First-principles data

MgAs2 (magnesium arsenide) (No. 64), on the lattice of MgP2 / r2SCAN / K_0: 107 GPa
MnAl2SnO6 (manganese aluminum tin oxide) (No. 146) / r2SCAN / K_0: 198 GPa
HgZn2Te3 (mercury zinc telluride) (No. 8), Cm order / PET-OMat-S (machine-learned potential) / K_0: 38 GPa
Ta3W2CN4 (No. 156) / r2SCAN / K_0: 372 GPa
ordered Mg0.5Cd0.5 (No. 123) / r2SCAN / K_0: 49 GPa
Fe2GaC (iron gallium carbide) (No. 187) / PBEsol / K_0: 206 GPa
CsKCa2As2 (cesium potassium calcium arsenide) (No. 99) / PBEsol / K_0: 23 GPa
MnBPb (P21/m) / PET-OMat-S (machine-learned potential) / K_0: 49 GPa
Na2Hg2GeSn (No. 187) / SevenNet-l3i5 (machine-learned potential) (remark: doubtful: it relaxed to a cell whose proportions differ from the given one's by over 8%) / K_0: 34 GPa
Ba3PbSn2O9 (barium lead tin oxide) (No. 164) / MACE-MPA-0 (machine-learned potential) / K_0: 124 GPa
Ba4Pd (Pm-3m) / PBEsol / K_0: 16 GPa
TaNbRu4Co2 intermetallic (No. 25) / SevenNet-0 (machine-learned potential) / K_0: 238 GPa
Ni3AgCu2Al2 intermetallic (No. 47) / MACE-MPA-0 (machine-learned potential) / K_0: 151 GPa
Rh3Ni intermetallic (No. 194) / PET-OMat-S (machine-learned potential) / K_0: 225 GPa
NaLiV2S4 (sodium lithium vanadium sulfide) (No. 164) / r2SCAN / K_0: 83 GPa
CsRbCd2SbP (P-3m1), on the lattice of CsRbZn2SbP / PBEsol / K_0: 40 GPa
Li2HgSiS2Se2 (No. 42) / PBEsol / K_0: 40 GPa
hP12-WB2 / HSE06 / K_0: 348 GPa; vs experiment: bulk modulus = 349 GPa (powder, ultrasonic)
Mg2GeO4 (No. 74) / MACE-MPA-0 (machine-learned potential) / K_0: 145 GPa; vs experiment: Mg2GeO4 (phase not stated): bulk modulus = 179 GPa
CoAl2 (Fm-3m) / MACE-MPA-0 (machine-learned potential) / K_0: 109 GPa
V2Pt2Se5Te3 (No. 156) / rVV10 / K_0: 45 GPa
ordered NbW0.5Mo0.5 (No. 123) / PET-OMat-S (machine-learned potential) / K_0: 220 GPa
CrAg3 (I4/mmm) / PET-OMat-S (machine-learned potential) / K_0: 77 GPa
ScPt2Zn2 intermetallic (No. 123), on the lattice of LaPt2Zn2 / r2SCAN / K_0: 74 GPa